- Pb2SiGe3 (P3m1, trigonal): GGA-PBEsol atomic volume 27.9 Å³/atom
- AsCl2Br (P1, triclinic), at 4 GPa: HSE06+D3 theoretical lowest direct band-gap energy E_dir 2.662 eV
- As2S2Se (Pnnm, orthorhombic): PET-OMat-S (machine-learned potential) ΔH_f -0.01 eV atom⁻¹
- NiTa2O6 (C2/m, monoclinic): GGA-PBEsol atomic volume 11.9 Å³/atom [experimental value: NiTa2O6 (P42/mnm): volume = 11.33 Å³/atom (diffraction)]
- Ba2Sr3Pd (Immm, orthorhombic), -2.4% biaxial strain in the (001) plane, other dimensions held: r²SCAN min. optical phonon freq. at Γ (imag. as negative) 29.60 1/cm
- TaInS2 (P-6m2, hexagonal), +1.2% uniaxial strain along [0001]: HSEsol atomic volume 20.1 Å³/atom
- CdAlAsO (Pca21): GGA-PBEsol atomic volume 18.7 Å³/atom
- Ti2Sn2Te3SSe4 (P1, triclinic): r²SCAN min. optical phonon freq. at Γ (imag. as negative) 32.04 1/cm
- SrCaO2 (R-3m, rhombohedral): r²SCAN (remark: without LO-TO splitting) ω_max(Γ) 457 1/cm
- TiTaW2 (Pmmm, orthorhombic): MS-PBEl atomic volume 16.2 Å³/atom
- BiInS3 (Cmc21): r²SCAN+D3(BJ)-ATM+SOC electron effective mass m* 0.51 m0
- Mg6Hf2ZrIn3 (C2/m, monoclinic): r²SCAN atomic volume 21.1 Å³/atom
- MgCd2Te3 (Cmc21): HSE theoretical band-gap energy 2.14 eV
- HgWN2 (P63/mmc, hexagonal): r²SCAN ρ 13.08 g/cm³, mean distance to the closest neighbouring atom 2.266 Å, unit-cell parameter a 2.961 Å, length of lattice vector c 13.79 Å, Hg-site bond length averaged over the 6 nearest neighbours 2.845 Å
- hexagonal InGaO3 (P63/mmc, hexagonal): r²SCAN ΔH_f -1.97 eV atom⁻¹
- CuHf2Sb3 (P-4m2, tetragonal): PET-OMat-S (machine-learned potential) (remark: without LO-TO splitting) ω_max(Γ) 161 1/cm